Simulation summary

BaSnZr2O6 [Pmm2]
functional: r2SCAN0
calculated energy band gap: 5.0 eV

InGaPAs [P3m1], +1.8% shear strain between [1-100] and [11-20]
functional: WC
calculated energy band gap: 0.0 eV

Sb4PO4Cl [C2/m]
functional: HSE06@PBE
calculated energy band gap: 0.7 eV

BaSrTi2O6 (BST50) [Pm]
functional: PBEsol
calculated energy band gap: 1.9 eV
observed: Ba0.5Sr0.5TiO3 (alloy, Pm-3m): optical gap = 3.96 eV (film)

Ga2NI [P3m1]
functional: rVV10
calculated energy band gap: 0.0 eV

In5AlN6 [R3], -3.6% biaxial strain in the (0001) plane, other dimensions held
functional: HSE06@PBE
calculated energy band gap: 1.3 eV

HfGeO4 (hafnium germanate) [I-4m2], at 6 GPa
functional: PBE0
calculated energy band gap: 5.7 eV

wurtzite indium(III) arsenide, -1% biaxial strain in the (0001) plane
functional: HSE06
calculated energy band gap: 0.3 eV
observed: InAs (wurtzite, P63mc): band gap = 0.48 eV (nanostructure, 10 K, polarized photocurrent spectroscopy)

ZnSnO2 [Imma], at 2 GPa
functional: HSE06@PBE
calculated energy band gap: 1.9 eV

In2GaAlO6 [R3]
functional: PBEsol
calculated energy band gap: 2.1 eV

GeSi2N4 [Pm], +2% uniaxial strain along [010], other dimensions held
functional: HSE06+D3(BJ)
calculated energy band gap: 5.1 eV

Au2Ni2Pd2InGe [P3m1], at 6 GPa
functional: LAK
calculated energy band gap: 0.0 eV

InGa2Al3P6 [Pm], +1.5% biaxial strain in the (010) plane
functional: PBEsol
calculated energy band gap: 1.3 eV

PtS2 [P-3m1], -1.6% biaxial strain in the (0001) plane
functional: r2SCAN0
calculated energy band gap: 1.4 eV
observed: unstrained PtS2 (P-3m1): band gap = 0.95 eV

Mg3NH3 [Pm-3m]
functional: GW (G0W0 from PBE)
calculated energy band gap: 4.8 eV

Ba2SrTi3O9 [P4mm], -2.4% biaxial strain in the (001) plane
functional: PBE
calculated energy band gap: 1.9 eV

Na6CdI8 [Fm-3m]
functional: revPBE
calculated energy band gap: 2.8 eV

Al3As2Sb [P3m1], +4.5% shear strain between [11-20] and [1-100]
functional: PBE0
calculated energy band gap: 1.7 eV

HfZr2TiO8 [Pmm2], at 3 GPa
functional: optB86b-vdW
calculated energy band gap: 1.8 eV

InAlAsSb [Pmm2]
functional: SCAN
calculated energy band gap: 0.4 eV

ilmenite magnesium metatitanate
functional: PBE
calculated energy band gap: 3.6 eV
observed: band gap = 3.7 eV (298 K)

CaCdS2O8 [Amm2]
functional: HSE06@PBE
calculated energy band gap: 5.5 eV

monoclinic tungstic oxide [P21/c]
functional: LDA
calculated energy band gap: 1.1 eV
observed: band gap = 2.7 eV (n-type)

Sr2HfZrO6 [I4/m]
functional: PBE
calculated energy band gap: 4.0 eV